{"compound": "HfZrO", "space_group": "P3m1", "system": "(11-20) surface, 6.5 Å film", "method": "PBEsol", "vacuum work function [eV]": 3.07}
{"compound": "GdFe2B2", "space_group": "I4/mmm, tetragonal", "method": "HISS", "total magnetic moment per atom [μB per atom]": 1.95}
{"compound": "L12 TiPt3", "space_group": "Pm-3m", "system": "Gd substituting for Ti, 1 in 8", "method": "r²SCAN", "ΔE_sub [eV]": -0.39}
{"compound": "Y2SiSe", "space_group": "R-3m, rhombohedral", "method": "HSE06", "N(E) within ~0.2 eV of E_F [states/eV per atom]": 0.132}
{"compound": "(010)-oriented Sr3Al2Ge2 surface", "space_group": "Immm, orthorhombic", "system": "7.2 Å film", "method": "r2SCAN+rVV10", "computed band gap [eV]": 0.00}
{"compound": "Nb8B3C", "space_group": "C2/m, monoclinic", "method": "MACE-MPA-0 (machine-learned potential)", "atomic volume [Å^3/atom]": 14.4}
{"compound": "(110)-oriented Au2GeBi2 surface", "space_group": "P-1, triclinic", "system": "7.7 Å film", "method": "PBEsol+D3(BJ)", "computed band gap [eV]": 0.00}
{"compound": "(100)-oriented La4SnSe3 surface", "space_group": "I4/mmm, tetragonal", "system": "6.1 Å film", "method": "HSE06", "remark": "doubtful: it includes the strain energy of another functional's geometry", "specific surface energy [J m-2]": 0.54}
{"compound": "AgGeSiP3", "space_group": "Cm, monoclinic", "method": "PBEsol+D3(BJ)", "remark": "doubtful: it includes the strain energy of another functional's geometry", "formation energy from the elements [eV atom⁻¹]": -0.02}
{"compound": "ordered PbS0.6Se0.4", "space_group": "I4/mmm, tetragonal", "method": "HSE06", "computed smallest direct gap [eV]": 0.770}
{"compound": "Sr5Pd2Ag", "space_group": "Fmmm, orthorhombic", "system": "neutral vacancy on the Sr sublattice (3-fold site), 32-atom cell, from the pure elements", "method": "PET-MAD-S 1.6 (machine-learned potential)", "ΔE_f [eV]": 1.33}
{"compound": "germanium monosulfide", "space_group": "P6_3mc, hexagonal", "system": "sheet, 2 layers", "experiment": "GeS (orthorhombic (GeS-type, Pnma)): ionisation energy 5.7 eV (photoemission)", "method": "HSE06", "remark": "doubtful", "E_vac − E_VBM [eV]": 6.76}
{"compound": "Mg3Pt2Au", "space_group": "P4/mmm, tetragonal", "system": "neutral Mg-on-Au antisite, 54-atom cell", "method": "PBEsol", "N(E) within ~0.4 eV of E_F [states/eV per atom]": 0.254}
{"compound": "HfVAu4", "space_group": "P4/mmm", "method": "HSE06", "N(E) within ~0.2 eV of E_F [states/eV per atom]": 0.268, "degree of spin polarisation around E_F [%]": 17.47, "largest local magnetic moment (spin contribution) [μB]": 2.417}
{"compound": "LaFI2", "space_group": "P6_3/mmc, hexagonal", "system": "sheet, 4 layers", "method": "r2SCAN+D3(BJ)", "average nearest-neighbour interatomic distance [Å]": 2.900, "distance between the outermost atomic planes [Å]": 28.06, "average interlayer spacing [Å]": 7.866}
{"compound": "MgAg2TiS4", "space_group": "I-4", "method": "HSE06", "computed largest gap near E_F [eV]": 2.433, "computed E_gap (HOMO-LUMO) [eV]": 2.433}
{"compound": "titanium(III) oxide", "system": "(11-20) film, about 8 Å thick", "method": "LDA", "N(E) within ~0.2 eV of E_F [states/eV per atom]": 0.433}
{"compound": "Zr2Ni3CuGa2", "space_group": "P3m1", "system": "(11-20) surface, 4.1 Å film", "method": "PBEsol", "specific surface energy [J m-2]": 1.99}
{"compound": "Cs2UBr6", "space_group": "Fm-3m", "system": "(111) surface, 12.7 Å film", "method": "PBEsol", "remark": "doubtful", "vacuum work function [eV]": 3.92}
{"compound": "CaRhAsF", "space_group": "P4/nmm, tetragonal", "system": "neutral vacancy on the F sublattice, 32-atom cell, from the pure elements", "method": "r2SCAN+SOC", "remark": "doubtful: it includes the strain energy of another functional's geometry", "ΔE_f [eV]": 6.28}
{"compound": "(11-20)-oriented ordered Hg0.2Zn0.8Se0.2Te0.8 surface", "space_group": "R3m, rhombohedral", "system": "4.3 Å film", "method": "PET-OMat-S+D3(BJ) (machine-learned potential)", "specific surface energy [J m-2]": 0.33}
{"compound": "Ta2NbMoCo2", "space_group": "Fmm2, orthorhombic", "method": "r²SCAN", "lattice parameter along the a axis [Å]": 4.920, "cell parameter along the b axis [Å]": 8.660, "lattice parameter c [Å]": 8.427, "density [g/cm3]": 12.37, "average nearest-neighbour interatomic distance [Å]": 2.541, "average distance from Mo to its 15 nearest neighbors [Å]": 2.950}
{"compound": "Sc4Rh7Ge6", "space_group": "Im-3m, cubic", "system": "Sc-site Mg, 1 in 8", "method": "r2SCAN-L", "N(E) within ~0.4 eV of E_F [states/eV per atom]": 0.417}
{"compound": "Ni2ZnSn4", "space_group": "C2/m, monoclinic", "method": "PBEsol", "N(E) within ~0.4 eV of E_F [states/eV per atom]": 0.381}
{"compound": "PtPdNi3", "space_group": "C2/m, monoclinic", "system": "Pd-site Au, 1 in 6", "method": "r²SCAN", "N(E) within ~0.4 eV of E_F [states/eV per atom]": 0.979, "degree of spin polarisation around E_F [%]": -65.16, "net spin magnetisation per cell [μB]": 18.04, "largest local magnetic moment (spin contribution) [μB]": 0.948}
{"compound": "Ba6HfO8", "space_group": "Fm-3m, cubic", "system": "neutral interstitial Ar, 30-atom cell", "method": "DD-r2SCANH", "computed largest gap near E_F [eV]": 4.849, "computed E_gap (HOMO-LUMO) [eV]": 4.849}
{"compound": "YAl", "space_group": "Pm-3m", "system": "Ta substituting for Y, 1 in 16", "method": "PBEsol", "N(E) within ~0.4 eV of E_F [states/eV per atom]": 0.554}
{"compound": "Ti6Al2N", "space_group": "Fm-3m, cubic", "system": "Ti-site Zr, 1 in 24", "method": "HSE06", "remark": "doubtful: the cells may differ in a second way, such as a distortion that only some of them made, so their differences needn't come from the stated change", "ΔE_sub [eV]": -0.04}
{"compound": "ordered W0.5Mo0.5Se0.5Te1.5", "space_group": "Pmn2_1, orthorhombic", "system": "sheet, 1 layer", "method": "HSE06", "computed band gap [eV]": 1.55}
{"compound": "(100)-oriented MoRh2Co surface", "space_group": "I4/mmm, tetragonal", "system": "5.6 Å film", "method": "LDA", "total magnetic moment per atom [μB per atom]": 0.36}
{"compound": "Ga4NPAs2", "space_group": "Pmm2", "method": "OFR2", "N(E) within ~0.4 eV of E_F [states/eV per atom]": 0.034}
{"compound": "ordered CdS0.8Se0.2", "space_group": "R-3m, rhombohedral", "method": "PBEsol", "formation energy from the elements [eV atom⁻¹]": -0.54}